- BaMg2Ir2 (P4/mmm, tetragonal): GGA-PBEsol volume 21.7 Å³ per atom
- BiF3 (Imm2, orthorhombic): vdW-DF-cx volume 14.4 Å³ per atom [experiment: BiF3 (Fm-3m): volume 12.10 Å³/atom (295 K, diffraction)]
- AlSnF5 (P4, tetragonal): r2SCAN meta-GGA volume 14.1 Å³ per atom
- ThRh2Ge2 (I4/mmm): r2SCAN meta-GGA volume 18.1 Å³ per atom
- BaPb2S3 (Imm2, orthorhombic): r2SCAN+rVV10 volume 28.7 Å³ per atom
- HgOs3O9 (P-3m1, trigonal): r2SCAN meta-GGA volume 12.6 Å³ per atom
- Ge2S3 (P-31m, trigonal): r2SCAN+rVV10 volume 24.4 Å³ per atom
- LuZnCCl (P-3m1, trigonal): r2SCAN+D4 volume 16.7 Å³ per atom
- Ag3O2 (R-3m): r2SCAN meta-GGA volume 16.5 Å³ per atom
- CsBF4 (F-43m, cubic): DFT-LDA volume 16.6 Å³ per atom [experiment: CsBF4 (Pnma): volume 18.14 Å³/atom (diffraction)]
- ScO (Fm-3m): r2SCAN meta-GGA volume 11.0 Å³ per atom
- LiUSiO5 (Cc, monoclinic): HSE06 hybrid DFT volume 13.8 Å³ per atom
- Ni2InSn3 (Fmm2): r2SCAN meta-GGA volume 18.5 Å³ per atom
- Tl3BiSe3 (R3m, rhombohedral): r2SCAN meta-GGA volume 32.0 Å³ per atom
- ordered Hf0.5Zr0.5Tc (Fm-3m, cubic): r2SCAN meta-GGA volume 17.4 Å³ per atom
- Mg2ScTaO6 (P-1, triclinic): r2SCAN+rVV10 volume 11.4 Å³ per atom